Simulation summary

| crystal | space group | theory | remark | volume [Å³ per atom] | lab value |
|---|---|---|---|---|---|
| HgTe | No. 216 | Stillinger-Weber (force field) | - | 33.7 | volume = 33.70 Å³/atom (diffraction) |
| NbTi2N3 | No. 139 | PET-OMAD-S (machine-learned potential) | - | 9.7 | - |
| alpha-SnSe | Pnma | rev-vdW-DF2 | - | 27.4 | SnSe (Fm-3m): volume = 27.27 Å³/atom (diffraction) |
| Fe2Te3Se | No. 6 | PET-OMat-S (machine-learned potential) | - | 20.1 | - |
| AgLi3Pt2H4 | No. 5 | PET-OMat-S (machine-learned potential) | doubtful | 10.6 | - |
| VNa3O4 | No. 121 | PBEsol | - | 14.9 | - |
| InN | No. 216 | PET-MAD-S 1.6 (machine-learned potential) | - | 15.6 | InN (P63mc): volume = 15.39 Å³/atom (diffraction) |
| In2Sc2YN5 | No. 44 | LDA | - | 12.1 | - |
| Ga3PAs2 | No. 8 | PET-OMAD-S (machine-learned potential) | - | 21.8 | - |
| PtPdS2 | No. 98 | PET-OMat-S (machine-learned potential) | - | 19.2 | - |
| SnGa4Ba | No. 156 | PET-OMat-S (machine-learned potential) | - | 25.3 | - |
| WMoO6 | No. 99 | r2SCAN | - | 14.0 | - |
| GaScN2 | No. 123 | PBEsol | - | 10.4 | - |
| NbTaLi2O6 | No. 146 | WC | - | 10.6 | - |
| Ta5V | P2/m | PET-OMAD-S (machine-learned potential) | - | 17.0 | - |
| Rb3CsH4 | No. 221 | optB88-vdW | - | 28.1 | - |
| In3Ti | No. 44 | PBEsol | - | 21.1 | - |
| KSbO2 | No. 15 | PBEsol | - | 18.4 | - |
| MgGeN2 | No. 156 | PBEsol | - | 12.0 | - |
| NbTaAsP | No. 8 | PET-OMat-S (machine-learned potential) | - | 16.9 | - |
| ZnMgO2 | No. 166 | r2SCAN+D3(BJ)-ATM | - | 9.4 | - |
| Cd4TeSe3 | No. 215 | r2SCAN | - | 30.4 | - |
| NbTaSc2O8 | No. 8 | r2SCAN | - | 12.7 | - |
| NiCoRu2Si8 | No. 12 | PBEsol | - | 13.8 | - |